Within QSGW, BiTaO4 (Pnna) (on the r2SCAN structure) is found to have a calculated min. direct gap of 5.87 eV. When BiTaO4 (P-1) is measured, the band gap is 2.77 eV (powder, UV-visible diffuse reflectance).
FeB-type YNi (Pnma, no. 62) was studied in hybrid DFT (HSE06), where its atomic volume equals 19.9 A^3/atom. When it is measured, the volume is 20.34 Å³/atom (diffraction).
orthorhombic Er211 (Pnma, no. 62) was studied in revPBE+D3, where its a equals 12.079 Å, its lattice parameter b equals 5.628 Å and its c lattice constant equals 7.093 Å. As measured, it has a = 12.142, b = 5.646, c = 7.107 Å (diffraction, on the paper's own axes).
Within r²SCAN+D4, monoclinic NaCeP2Se6 (P21/c, no. 14) is found to have a net magnetic moment μ of 0.10 μB per atom.